Computed values

r2SCAN gives IrRh3La8 (Cm) an orbital-resolved DOS at EF for La 5d (eV⁻¹ per La atom) of 0.99, an orbital-resolved DOS at EF for La 4f (eV⁻¹ per La atom) of 0.087, an orbital-resolved DOS at EF for Rh 4d (eV⁻¹ per Rh atom) of 0.15 and an orbital-resolved DOS at EF for Ir 5d (eV⁻¹ per Ir atom) of 0.14.
r2SCAN gives GeNb4Se8 (P63/mmc) a principal component of the electric field gradient at the germanium site of 0.86 ×10²¹ V/m², a quadrupole asymmetry parameter for germanium of 0.00, a Ge quadrupolar coupling constant CQ (absolute value) of 4.05 MHz and a frequency of the uppermost Ge NQR line of 0.675 MHz.
r2SCAN predicts that Ga2PtRhLa (P4/nmm) has a CIELAB lightness L* of 76, an a* coordinate in CIELAB color space of -1, a color parameter b* of -3 and a CIELAB chroma C* of 3.
r2SCAN+U+rVV10 predicts that Mn3In2Br8 (C2/m) has a largest magnetic moment from the spin density integrated over an atomic sphere of 4.54 μB.
Experiment gives La11Mn3C18 (R-3) a volume of 16.83 Å³/atom (295 K, diffraction). r2SCAN predicts that La11Mn3C18 (R-3) has a V/N of 16.7 Å^3/atom.
r2SCAN predicts that YScAuZn (F-43m) has a DOS at the Fermi level (SOC included) of 0.65 per eV per atom.
r2SCAN gives Zn3AuZr3 (Imm2) an on-site magnetic moment m_Au of 0.03 μB.
r2SCAN gives ZrCo4Sn6 (I-42m) a B0 of 118 GPa.
r2SCAN+rVV10 predicts that BiPbKCl6 (P-31c) has a centroid of the occupied Bi 6s PDOS (E_VBM = 0) of -8.82 eV, a Bi 6p electron count per atom (filled states) of 1.8, a Cl 3p electron count per atom (filled states) of 5.5 and a centroid of the occupied Cl 3p PDOS (E_VBM = 0) of -1.71 eV.
r2SCAN gives MoAlSi (P3212) an average Bader charge of Mo of -0.74 e, an average Bader charge of Al of 1.70 e and an average Bader charge of Si of -0.96 e.
r2SCAN gives Ti3Te (Pm-3m) an orbital-resolved DOS at EF for Ti 3d (eV⁻¹ per Ti atom) of 1.02, an orbital-resolved DOS at EF for Te 5s (eV⁻¹ per Te atom) of 0.007 and an orbital-resolved DOS at EF for Te 5p (eV⁻¹ per Te atom) of 0.042.
r2SCAN+rVV10 gives C14H15NO4 (P-1) a N 2p electron count per atom (filled states) of 3.3 and a centroid of the occupied N 2p PDOS (E_VBM = 0) of -5.65 eV.